First-principles data

crystal; symmetry; case; theory; result; experimental value
BaLi4Sb2; R-3m; +4.5% shear strain between [0001] and [11-20]; GW (G0W0 from r2SCAN); "calculated smallest valence-to-conduction band gap at the same k-point 1.921 eV; median ħω of optical transitions 4.202 eV"; -
C₅H₄N₂O₂; P2₁/m; -1% uniaxial strain parallel to [010]; HSE06+D3; "calculated smallest valence-to-conduction band gap at the same k-point 4.416 eV; total energy per atom referenced to zero strain -0.021 meV per atom; σ (uniaxial, tension positive) -0.274 GPa"; -
Ga2AlN3; P3m1; -1% biaxial strain in the (0001) plane; PBEsol; calculated smallest valence-to-conduction band gap at the same k-point 2.428 eV; Ga2AlN3 (alloy, P63mc): band gap = 4.09 eV (film, photoluminescence peak)
HfOS; P2₁3; -; HSE06@PBE; calculated smallest valence-to-conduction band gap at the same k-point 4.864 eV; -
LaYScAlO₆; R3; -; GW (G0W0 from PBE); calculated smallest valence-to-conduction band gap at the same k-point 6.365 eV; -
AgC₂N₃; Pnma; (100) in-plane biaxial strain of +2.4%, no out-of-plane cell relaxation; r²SCAN; calculated smallest valence-to-conduction band gap at the same k-point 4.049 eV; -
AlS; P63/mmc; -; HSE06+D3(BJ); "calculated smallest valence-to-conduction band gap at the same k-point 3.209 eV; orientationally averaged effective hole mass (harmonic average) 0.606 mₑ"; -
ordered Cs₀.₅K₀.₅NbO₃; Amm2; using the RbKNb₂O₆ cell parameters; HSE06; calculated smallest valence-to-conduction band gap at the same k-point 4.216 eV; -
Ag₂SnS₂Te; Imm2; -; r2SCAN+rVV10; calculated smallest valence-to-conduction band gap at the same k-point 0.374 eV; -
CdNb₂O₆; C2/m; -2.4% (001) biaxial strain; r²SCAN; calculated smallest valence-to-conduction band gap at the same k-point 3.865 eV; -
PbZn₇O₈; P3m1; -; r²SCAN; calculated smallest valence-to-conduction band gap at the same k-point 2.431 eV; -
TiRuAl₂; F4̄3m; +1.5% (111) biaxial strain; ωB97X; calculated smallest valence-to-conduction band gap at the same k-point 4.455 eV; -
SbAs₃Se₆; P2₁/m; -; HSE06+D3(BJ); calculated smallest valence-to-conduction band gap at the same k-point 1.121 eV; -
orthorhombic Sb₂Se₃; -; shear strain of +4.5% between the [001] and [010] directions; HSE06+D3; "calculated smallest valence-to-conduction band gap at the same k-point 1.460 eV; orientationally averaged effective hole mass (harmonic average) 0.643 mₑ; total energy per atom referenced to zero strain 4.073 meV per atom; shear component of the stress tensor 1.036 GPa"; unstrained Sb2Se3 (orthorhombic, Pnma): smallest direct gap = 1.17 eV (298 K)
C7H8N4Te; P21; -; HSE06+D3(BJ); calculated smallest valence-to-conduction band gap at the same k-point 2.292 eV; -
Cs₂KInF₄; Cm; -; PBEsol; calculated smallest valence-to-conduction band gap at the same k-point 3.364 eV; -